Simulation summary

| Crystal | Space group | Case | expt. | Theory | Remark | Result |
|---|---|---|---|---|---|---|
| cubic BaSnO3 | Pm-3m | started as Pmmm | shear modulus = 99.9 GPa (ceramic, 298 K, 95% dense), Young's modulus = 244 GPa (ceramic, 298 K, 95% dense) | rigid-ion Morse (force field) | - | polycrystalline shear modulus in the Voigt-Reuss-Hill approximation 92.23 GPa; Hill-averaged Young's modulus 230.7 GPa; elastic stiffness coefficient c11 267.3 GPa; elastic stiffness coefficient c12 97.52 GPa; elastic stiffness coefficient c44 97.49 GPa; relative energy vs. the Pm-3m polymorph 0.00 meV/atom |
| ordered Sn0.25Si0.25Ge0.5O2 | P-1, triclinic | +1% biaxial strain in the (001) plane | - | PBEsol | - | volume per atom 10.1 Å³ per atom |
| VFeBa2O6 | P4/mmm, tetragonal | - | - | CHGNet 0.3.0 (machine-learned potential) | - | elastic stiffness coefficient c44 66.13 GPa; VRH Poisson's ratio 0.292; longitudinal acoustic velocity (polycrystalline average) 5.896 km s⁻¹; isotropic aggregate VS 3.193 km s⁻¹; Debye characteristic temperature from elastic data 449.7 K |
| ordered Ge0.5Si0.5Sb | R3m, rhombohedral | - | - | revTPSS | doubtful: the gap is so narrow that the bands may be crossed or inverted | calculated direct band gap 0.951 eV |
| Cu5Pd5EuK | Cmm2, orthorhombic | +0.75% biaxial strain in the (001) plane | - | PET-OMat-S (machine-learned potential) | - | ΔE vs. the undeformed cell 0.845 meV/atom; half-trace of the in-plane stress tensor (compression negative) 1.022 GPa |
| cobalt rhodite | Fd-3m, cubic | - | ordered moment = 3.11 μB (for Co, at 4 K, by neutron diffraction, on a powder) | r2SCAN | - | maximum atom-resolved spin moment 2.555 Bohr magnetons |
| fluorite TiO2 | Fm-3m | - | TiO2 (orthorhombic): formation enthalpy = -912 kJ/mol (293 K) | LDA | - | E_form -3.22 eV atom⁻¹ |
| In2GaAlN4 | Cm | -1% uniaxial strain along [100] | - | GFN1-xTB (tight binding) | - | ΔE vs. the undeformed cell 0.462 meV/atom; σ (uniaxial, tension positive) -1.001 GPa |
| Al6GaAs6Sb | R3m, rhombohedral | -1% biaxial strain in the (0001) plane | - | PBE | - | ε⊥ (normal to the (0001) plane) 0.489 % |
| GaInScN3 | P3m1, trigonal | - | - | MS2 | - | calculated direct band gap 0.879 eV |
| W5Ti2 | Fmmm, orthorhombic | - | - | EAM (force field) | - | polycrystalline shear modulus in the Voigt-Reuss-Hill approximation 106.8 GPa; Hill-averaged Young's modulus 276.2 GPa |
| Nb2TaP3 | Fdd2, orthorhombic | +1.5% shear strain between [010] and [001] | - | r2SCAN | - | ΔE vs. the undeformed cell 1.238 meV/atom; shearing stress 1.678 GPa |
| rock-salt strontium sulphide | Fm-3m, cubic | at 1.5 GPa | SrS (Fm-3m) at ambient pressure: volume = 27.14 Å³/atom (diffraction) | PET-OMat-S (machine-learned potential) | - | volume per atom 27.1 Å³ per atom |
| Ga2CS | R-3m | - | - | PBEsol | - | volume per atom 13.0 Å³ per atom |
| rock-salt yttrium mononitride | - | +1.6% biaxial strain in the (001) plane | - | SCAN | - | ΔE vs. the undeformed cell 9.218 meV/atom; half-trace of the in-plane stress tensor (compression negative) 5.541 GPa |
| ordered HfSn0.5Si0.5O4 | I-4m2, tetragonal | +3% biaxial strain in the (001) plane | - | HSE06@PBE | - | calculated band-gap energy 4.98 eV |
| hexagonal tungstic oxide | P6/mmm, hexagonal | - | - | PBE | - | elastic stiffness coefficient c33 568.9 GPa; elastic stiffness coefficient c44 61.34 GPa |
| ordered Ge0.5Si0.5O2 | Cmmm, orthorhombic | - | - | rigid-ion Morse (force field) | - | bulk modulus 295 GPa |
| marcasite-type RuSb2 | Pnnm | -1.2% biaxial strain in the (001) plane | - | vdW-DF-C09 | - | ΔE vs. the undeformed cell 6.634 meV/atom; half-trace of the in-plane stress tensor (compression negative) -4.149 GPa |
| cubic Laves phase Ni2Hf | - | - | - | PBE | - | minimum optical phonon frequency ω_min at the Γ point (imaginary modes negative) 82.15 cm-1 |
| graphite (carbon) | P63/mmc, hexagonal | - | a = 2.456, c = 6.706 Å (graphite), density = 2.25 g/cm³ (hexagonal, 293 K) | rVV10 | - | a 2.470 Å; density 2.242 g/cm^3; mean nearest-neighbor separation 1.426 Å; d_min(C–first shell) 1.426 Å; distance from C to its farthest first-shell neighbor 1.426 Å |
| ordered HfTa0.5Nb0.5N2 | Pmm2, orthorhombic | - | - | PBEsol | doubtful | mean Hf-site bond distance (CN = 6) 2.245 Å |
| Cd2HgSeTe2 | P3m1, trigonal | - | - | PBEsol | - | E_form -0.34 eV atom⁻¹ |
| Ag2BaS2 | P-3m1, trigonal | +3% biaxial strain in the (10-10) plane | unstrained Ag2BaS2 (P-3m1): volume = 23.97 Å³/atom (diffraction) | PBEsol | - | volume per atom 23.8 Å³ per atom |
| ZnSn2CaO4 | P4mm, tetragonal | - | - | LDA | - | CBM effective mass 0.61 m0 |
| Sn2HfZrO6 | P4/mmm | on the lattice of Pb2HfZrO6 | - | HSEsol | - | calculated direct band gap 2.630 eV |
| lanthanum aluminum oxide | Imma, orthorhombic | at 4 GPa | - | PBE+D3 | doubtful | orientationally averaged effective hole mass (harmonic average) 1.583 m0 |
| CdCsP3O6 | R3, rhombohedral | - | - | PBEsol | - | E_form -1.78 eV atom⁻¹ |
| Pb2CGe | Cm, monoclinic | - | - | PET-MAD-S 1.6 (machine-learned potential) | - | volume per atom 24.8 Å³ per atom |
| FeMnGe | P63/mmc, hexagonal | +2.25% shear strain between [1-100] and [0001] | - | PBEsol | - | net magnetization 0.90 Bohr magnetons per atom |
| ordered PbS0.4Se0.6 | C2/m, monoclinic | - | - | MACE-MPA-0 (machine-learned potential) | - | polycrystalline shear modulus in the Voigt-Reuss-Hill approximation 22.49 GPa; Hill-averaged Young's modulus 57.94 GPa; VRH Poisson's ratio 0.288; longitudinal acoustic velocity (polycrystalline average) 3.145 km s⁻¹; isotropic aggregate VS 1.715 km s⁻¹; Debye characteristic temperature from elastic data 185.3 K |
| AlCoMo2 | F-43m, cubic | - | - | MACE-MPA-0 (machine-learned potential) | - | longitudinal acoustic velocity (polycrystalline average) 6.128 km s⁻¹; isotropic aggregate VS 2.749 km s⁻¹; Debye characteristic temperature from elastic data 383.6 K |